AlB3N3P (P3m1); PBE+D3(BJ); average volume per atom 8.2 Å3/atom
TiSc4N4P (Cm), -3% biaxial strain in the (100) plane; DFT-PBEsol; average volume per atom 11.6 Å3/atom
Bi2InGaO6 (P-6m2), at 6 GPa; MACE-MPA-0+D3(BJ) (machine-learned potential); average volume per atom 13.9 Å3/atom
BiPb11 (Pmm2), +1.6% uniaxial strain along [001]; PET-MAD-S 1.6 (machine-learned potential); average volume per atom 31.6 Å3/atom
A15 OsMo3 (Pm-3n), +2.4% biaxial strain in the (001) plane; DFT-PBE; average volume per atom 16.0 Å3/atom; vs expt.: unstrained OsMo3 (Pm-3n): volume = 15.33 Å³/atom (diffraction)
RuZrSr2O6 (I4/m); DFT-PBE; average volume per atom 13.4 Å3/atom
Sc2YN3 (C2/m), +3% biaxial strain in the (100) plane; DFT-r2SCAN; average volume per atom 13.1 Å3/atom
ordered CdSe0.5Te0.5 (R-3m); DFT (LDA); average volume per atom 23.6 Å3/atom
Ni2TiCoGe4 (Pm), +3% biaxial strain in the (100) plane; DFT-PBE; average volume per atom 15.1 Å3/atom
Ta2O5 (Pmm2), -1% biaxial strain in the (001) plane; DFT-PBE; average volume per atom 12.6 Å3/atom; vs expt.: unstrained Ta2O5 (Pmmm): volume = 12.73 Å³/atom (diffraction)
hexagonal WO3 (P6/mmm), at 3 GPa; DFT-PBEsol; average volume per atom 14.8 Å3/atom; vs expt.: WO3 (P6/mmm) at ambient pressure: volume = 14.99 Å³/atom (diffraction)
ordered MoSSe0.5Te0.5 (P3m1); PBE+D3(BJ); average volume per atom 19.3 Å3/atom
TaCrAlC (P-3m1), at 20 GPa; MACE-MPA-0 (machine-learned potential); average volume per atom 12.0 Å3/atom
ordered Ba0.5Ca0.5Hf0.5Zr0.5O3 (I-4), -1% biaxial strain in the (100) plane; MACE-MPA-0 (machine-learned potential); average volume per atom 14.1 Å3/atom
ordered In1.5Ga0.5Se3 (R3); DFT-PBE; average volume per atom 25.5 Å3/atom
AgI (Cmcm); DFT-r2SCAN; average volume per atom 29.0 Å3/atom; vs expt.: AgI (P6mm): volume = 34.45 Å³/atom (diffraction)